Calculated properties

Within r2SCAN+rVV10, Cr3Mn3O8 [C2/m, monoclinic] (remark: not the ground state) is found to have a largest on-site spin moment of 4.141 μ_B. Within DFT-HSE06, the (100) Rb2PdP2 surface [Cmcm, orthorhombic] (6.5 Å thick layer) is found to have an electron affinity χ of 0.73 eV. Within optB86b-vdW, LiMoOsAl [F-43m] is found to have an electronic density of states near the Fermi level (within about 0.4 eV) of 0.228 states/eV per atom. Within DFT-r2SCAN, the (11-20) surface of Zn2STe [R3m] (8.1 Å film) is found to have a computed E_g^dir of 2.327 eV. Within DFT-HSE06, niobium substituting for tungsten in HfWTi2O8 [P-4m2, tetragonal] (1-in-4 replacement) (remark: doubtful) is found to have a ΔE_sub of -3.72 eV. Within PET-MAD-S 1.6+D3(BJ) (machine-learned potential), Be2Zn3SSe4 [Cm, monoclinic] is found to have a volume of 19.3 Å³/atom. Within BLYP, the (10-10) AgCuAl3 surface [P-3m1, trigonal] (11.0 Å thick layer) (remark: doubtful) is found to have an electronic density of states near the Fermi level (within about 0.2 eV) of 0.398 states/eV per atom. Niobium substituting for lanthanum in anti-ThCr2Si2-type La2BiO2 (1-in-10 replacement) was studied in DFT-HSE06 (remark: doubtful: the run may have ended in a false, metastable or unconverged electronic or spin state), where its electronic density of states near the Fermi level (within about 0.4 eV) equals 0.237 states/eV per atom. Chlorine substituting for fluorine (next to 1 Hf and 1 Li) in Li2CaHfF8 [I-4, tetragonal] (1-in-32 replacement) was studied in r2SCAN+rVV10 (remark: doubtful: it includes the strain energy of another functional's geometry), where its ΔE_sub equals 3.18 eV. A neutral Mo-on-S antisite (next to 1 Re and 2 Ta) in a sheet of TaMoReS6 (27-atom cell) was studied in DFT (LDA) (remark: doubtful), where its ionization potential equals 5.30 eV. Within DFT (LDA), a sheet of γ-InSe [R3m] (1 layer) is found to have an ionization potential of 6.04 eV. Ga8AlInAs2P8 [C2] was studied in DFT-PBEsol, where its volume equals 21.1 Å³/atom. Within DFT-HSE06, Cr substituting for Ta in Ta2O5 [Cmmm] (1 in 8) is found to have a ΔE_sub of 5.75 eV. A neutral arsenic interstitial in In7P2As2Sb3 [I-4m2, tetragonal] (28-atom supercell, elemental reference states) was studied in PET-OMat-S (machine-learned potential), where its defect formation energy equals 1.77 eV. A neutral vacant oxygen site (site 2 of 2) in LiRuO3 [C2/m, monoclinic] (30-atom supercell) was studied in DFT-r2SCAN, where its electronic density of states near the Fermi level (within about 0.4 eV) equals 0.450 states/eV per atom. RhIn2 [Fm-3m, cubic] was studied in DFT-HSE06, where its electronic density of states near the Fermi level (within about 0.2 eV) equals 0.424 states/eV per atom and its Fermi velocity averaged over the Fermi surface equals 10.55 10⁵ m/s. Within DFT-r2SCAN, phosphorus substituting for silicon (site 5 of 7) in GeSi15 [R3, rhombohedral] (1-in-30 replacement) is found to have a unit-cell parameter a of 9.400 Å, a c lattice constant of 11.52 Å, a mean distance between the dopant and its 4 nearest neighbours of 2.353 Å and a relative variation of the volume per atom of -0.757 %. Within DFT-r2SCAN, the (11-20) RuIr2Si2 surface [P-3m1, trigonal] (11.9 Å thick layer) is found to have a workfunction of 4.93 eV. zinc-blende boron phosphide [F-43m, cubic] was studied in r2SCAN-L, where its computed largest energy gap near the Fermi level equals 1.412 eV and its computed highest occupied to lowest unoccupied eigenvalue gap equals 1.412 eV. In experiments on it, the band gap is 2.0 eV (300 K). MnAlF5 [Cmcm] was studied in DFT-PBEsol, where its largest on-site spin moment equals 4.274 μ_B. Measurements on MnAlF5 (phase not stated) find an ordered moment of 4.05 μB (for Mn, 1.2 K). Within DFT-r2SCAN, the (11-20) RbIrPoO6 surface [P312, trigonal] (5.5 Å thick layer) (remark: doubtful) is found to have a workfunction of 6.05 eV. Ac4Cu3AgO4SeS3 [Cm] was studied in DFT-PBEsol, where its effective mass of electrons equals 0.24 m_e. Phosphorus substituting for carbon (site 1 of 6) in Hf2Mo2C3Si [P3m1, trigonal] (doped with 16.7% phosphorus) was studied in r2SCAN-L, where its electronic density of states near the Fermi level (within about 0.4 eV) equals 0.449 states/eV per atom. Bismuth substituting for tin in Sn3PtS7Te [R3m, rhombohedral] (1-in-6 replacement) was studied in DFT-HSE06, where its computed largest energy gap near the Fermi level equals 0.526 eV and its computed highest occupied to lowest unoccupied eigenvalue gap equals 0.000 eV. Silver substituting for platinum (site 1 of 2) in FePt3 [P4/mmm, tetragonal] (1-in-24 replacement) was studied in DFT-r2SCAN, where its unit-cell parameter a equals 3.908 Å, its c lattice constant equals 3.852 Å, its mean distance between the dopant and its 12 nearest neighbours equals 2.769 Å and its relative variation of the volume per atom equals 0.385 %. Rhodium substituting for platinum in Pt2Si3 [P63/mmc, hexagonal] (doped with 6.25% rhodium) was studied in MN15-L, where its electronic density of states near the Fermi level (within about 0.4 eV) equals 0.251 states/eV per atom. Neutral antisite chromium on the scandium sublattice in Sc2IrCrO8 [Cmmm, orthorhombic] (24-atom supercell) was studied in DFT-PBEsol (remark: doubtful), where its electronic density of states near the Fermi level (within about 0.4 eV) equals 0.519 states/eV per atom, its spin polarization P close to the Fermi level equals 30.77 %, its cell spin magnetic moment equals 2.244 μ_B and its largest on-site spin moment equals 1.502 μ_B. the (111) fluorite-type AuGa2 surface (10.5 Å thick layer) was studied in DFT-r2SCAN, where its γ_surf equals 0.76 J m⁻². Fluorine substituting for oxygen (6-fold site) in Ca6TaO8 [I4/mmm, tetragonal] (1-in-16 replacement) was studied in DFT-HSE06, where its electronic density of states near the Fermi level (within about 0.4 eV) equals 0.261 states/eV per atom. Within DFT-r2SCAN, the (100) YCuAs2 surface [I4/mmm, tetragonal] (3.9 Å thick layer) is found to have an average nearest-neighbor distance ⟨d_NN⟩ of 2.550 Å, a slab thickness between the outermost nuclei of 4.804 Å and a shortest interatomic distance of 2.424 Å. Within HLE16, a neutral Mg vacancy (site 3 of 3) in Mg3Cd2Zn3O8 [Pm] (32-atom cell) is found to have a cell spin magnetic moment of 2 μ_B and a largest on-site spin moment of 0.595 μ_B. Within DFT-HSE06, Sr2PoS [P4/mmm, tetragonal] is found to have a Debye temperature derived from elastic moduli of 223.6 K.